* In$_4$AlGa$_3$P$_6$As$_2$ (Pm), -2.4% biaxial strain in the (001) plane: DFT-PBE volume 23 Å³ per atom
* PdNi3GeSi (Pmma): DFT-PBE volume 13 Å³ per atom
* GaAlPSb (R3m): PET-MAD-S 1.6+D3(BJ) (machine-learned potential) volume 24 Å³ per atom
* Sr2HfSnO6 (P4/mmm): DFT (LDA) volume 13 Å³ per atom
* hcp Sn: DFT-PBEsol volume 26 Å³ per atom [experiment: Sn (I41/amd): volume = 27.06 Å³/atom (298 K, diffraction)]
* Ga$_5$AlP$_6$ (Pm): GFN1-xTB (tight binding) volume 22 Å³ per atom
* CuFeSe$_2$ (P-42m), -1.5% biaxial strain in the (001) plane: DFT-PBEsol volume 19 Å³ per atom [experiment: unstrained CuFeSe2 (P-42c): volume = 21.12 Å³/atom (diffraction)]
* pyrite-type PdS$_2$ (Pa-3): SevenNet-0 (machine-learned potential) volume 17 Å³ per atom [experiment: PdS2 (Pbca): volume = 18.99 Å³/atom (diffraction)]
* W$_2$MoGe$_3$Si$_3$ (I4mm), +2% biaxial strain in the (001) plane: DFT-r2SCAN volume 15 Å³ per atom
* CoCrGe$_2$ (P2$_1$), -3% uniaxial strain along [001]: DFT-PBE volume 13 Å³ per atom
* CsS$_2$O$_6$ (Fd-3m): r2SCAN+D4 volume 11 Å³ per atom
* Cu2Co5Ni (P4/mmm): DFT-PBEsol volume 11 Å³ per atom
* AgBiPCl (Pm), at 1.5 GPa: PET-OMat-S (machine-learned potential) volume 23 Å³ per atom
* Nb$_2$CN (Pmmn), -2% uniaxial strain along [001]: DFT-PBEsol volume 11 Å³ per atom
* Sn$_4$ZnSe$_5$ (I4/mmm), at 1.5 GPa: DFT-PBEsol volume 24 Å³ per atom
* In$_4$Se$_3$S (P3m1): PBEsol+D3 volume 27 Å³ per atom